Crystal; Space group; Case; Theory; Remark; Result; experimental value
CrMo3Ru2; R-3m; -; PBEsol; -; lowest optical-branch frequency at the BZ center (negative for an imaginary mode) 75.70 cm^-1; -
In4PAs2Sb; No. 121; -; HSE06; -; calculated band gap 0.46 eV; -
MoWO6 (molybdenum tungsten oxide); No. 28; -; PBEsol; -; calculated band gap 1.10 eV; -
LiNO3; R32; -; PBEsol; without LO-TO splitting; top zone-centre optical mode 1349 cm^-1; LiNO3 (R-3c): highest zone-centre phonon 1385 cm⁻¹ (single crystal, polarized Raman spectroscopy)
TaRuAgCu; Pmmm; -; HISS; -; "density of states N(E) averaged over approximately E_F ± 0.2 eV 0.548 states/eV per atom; average electron speed at the Fermi level 4.011 10⁵ m/s"; -
silver oxide; No. 225; -; optB88-vdW; -; lowest optical-branch frequency at the BZ center (negative for an imaginary mode) -136.7 cm^-1; -
HfCoNiSi3 (hafnium cobalt nickel silicide); No. 160; (0001) in-plane biaxial strain of -0.5%; r2SCAN; -; lowest optical-branch frequency at the BZ center (negative for an imaginary mode) 116.9 cm^-1; -
Cs2SrCdCl6 (cesium strontium cadmium chloride); No. 225; (110) in-plane biaxial strain of -0.8%; mBEEF; -; cell volume per atom 33.2 Å³/atom; -